| formula | space group | case | theory | remark | result | observed |
|---|---|---|---|---|---|---|
| SnHfO4 | Pmmm, #47 | bismuth on the hafnium site (site 2 of 2), substitution level 1/4 | r2SCANh | doubtful: the run may have ended in a false, metastable or unconverged electronic or spin state | calculated largest gap near E_F 1.401 eV; net spin magnetisation per cell 0.000 Bohr magnetons; highest spin moment of any atom 0.000 Bohr magnetons | - |
| Al2SrAs2 | R-3m, #166 | neutral vacancy on the strontium sublattice, 35 atoms/cell | HSE06 | - | calculated largest gap near E_F 0.520 eV; calculated occupied-unoccupied gap 0.000 eV | - |
| Lu2Si2O7 | P4_12_12, #92 | - | MS1 | doubtful: the cell isn't fully relaxed | calculated largest gap near E_F 5.710 eV; calculated occupied-unoccupied gap 5.710 eV | Lu2Si2O7 (C2/m): optical gap = 7.15 eV (10 K, exciton peak in synchrotron VUV luminescence excitation) |
| SiO2 | I-42d, #122 | gallium on the silicon site, substitution level 1/16 | MS-B86bl | - | calculated largest gap near E_F 6.187 eV; calculated occupied-unoccupied gap 0.000 eV | undoped SiO2 (amorphous): band gap = 8.9 eV (approximate) |
| BiAsSe3 | - | neutral arsenic-on-selenium antisite defect (next to 3 As and 3 Bi) in a sheet, 45 atoms/cell | HSE06 | - | calculated largest gap near E_F 1.154 eV; calculated occupied-unoccupied gap 0.000 eV | - |
| TlLiNa2Cl6 | R3, #146 | - | HSE06 | doubtful | calculated largest gap near E_F 3.813 eV | - |
| Al3Ga3Sc2N8 | Pm, #6 | - | HSE06 | - | calculated largest gap near E_F 4.106 eV; calculated occupied-unoccupied gap 4.106 eV | - |
| Ra2Si | Fm-3m, #225 | - | HSE12 | - | calculated largest gap near E_F 0.357 eV; calculated occupied-unoccupied gap 0.357 eV | - |
| Cd2MgS3 | P3m1, #156 | - | PBEsol | - | calculated largest gap near E_F 1.435 eV; calculated occupied-unoccupied gap 1.435 eV | - |
| AlHg2AgTe4 | I-42m, #121 | indium on the mercury site, 6.25% In doping | HSE06 | - | calculated largest gap near E_F 0.844 eV; calculated occupied-unoccupied gap 0.000 eV | - |
| Cd3ZnSSe3 | P3m1 | Te substituting for Se (site 2 of 3), 1 in 12 | HISS | - | calculated largest gap near E_F 1.763 eV; calculated occupied-unoccupied gap 1.763 eV | - |
| Zn3V2O8 | Cmce | - | DD-r2SCANH | - | calculated largest gap near E_F 5.070 eV; calculated occupied-unoccupied gap 5.070 eV | band gap = 2.96 eV (powder, UV-vis absorption edge with integrating sphere) |
| TiNaCsO3 | Cmcm, #63 | gallium on the titanium site, substitution level 1/8 | DD-RSH-CAM | doubtful | calculated largest gap near E_F 4.544 eV | - |
| CuSeO4 | C2/c, #15 | - | r2SCAN+D4 | - | calculated largest gap near E_F 1.550 eV; calculated occupied-unoccupied gap 1.550 eV | - |
| Zn3MgO4 | P2_1/m, #11 | fluorine on the oxygen site (next to 3 Mg and 3 Zn), substitution level 1/16 | vdW-DF-cx | - | calculated largest gap near E_F 1.383 eV; calculated occupied-unoccupied gap 0.000 eV | Mg0.25Zn0.75O (alloy, wurtzite, P63mc): band gap = 3.8 eV (film, 300 K, optical absorption) |
| K2SiAs2 | Ibam, #72 | selenium on the arsenic site, substitution level 1/12 | PBEsol | doubtful: it relaxed to a cell whose proportions differ from the given one's by over 8% | calculated largest gap near E_F 0.862 eV; calculated occupied-unoccupied gap 0.000 eV | - |
| Ga3InN4 | R3m, #160 | - | HSE06 | - | calculated largest gap near E_F 1.778 eV; calculated occupied-unoccupied gap 1.778 eV | Ga3InN4 (alloy, P63mc): band gap = 2.55 eV (film, 105 nm, 295 K, optical transmission) |
| VCsN2 | Fd-3m, #227 | - | AM05 | - | calculated largest gap near E_F 0.542 eV; calculated occupied-unoccupied gap 0.542 eV | - |
| Sn3Si5 | Pm | neutral O interstitial, 32-atom cell | HSE06 | - | calculated largest gap near E_F 0.828 eV; calculated occupied-unoccupied gap 0.828 eV | - |
| HfZr2SnS8 | P3m1 | - | HSE06+D3(BJ) | - | calculated largest gap near E_F 1.704 eV; calculated occupied-unoccupied gap 1.704 eV | - |
| PbCd2Te3 | P1 | neutral Pb vacancy (site 2 of 2), 36-atom cell | r2SCAN | - | calculated largest gap near E_F 1.093 eV; calculated occupied-unoccupied gap 0.000 eV | - |
| Sn2TiPb3O9 | P3m1, #156 | - | DD-r2SCANH | - | calculated largest gap near E_F 4.216 eV; calculated occupied-unoccupied gap 4.216 eV | - |
| TiCaO3 | Imma, #74 | arsenic on the oxygen site (4-fold site), substitution level 1/24 | r2SCANh | - | calculated largest gap near E_F 1.495 eV; calculated occupied-unoccupied gap 1.495 eV; net spin magnetisation per cell 1 Bohr magnetons; highest spin moment of any atom 0.386 Bohr magnetons | undoped TiCaO3 (orthorhombic, Pnma): band gap = 3.6 eV |
| Pb7Se5Te2 | C2/m, #12 | neutral vacancy on the selenium sublattice (site 3 of 3), 42 atoms/cell | HSE06 | - | calculated largest gap near E_F 0.655 eV; calculated occupied-unoccupied gap 0.655 eV | - |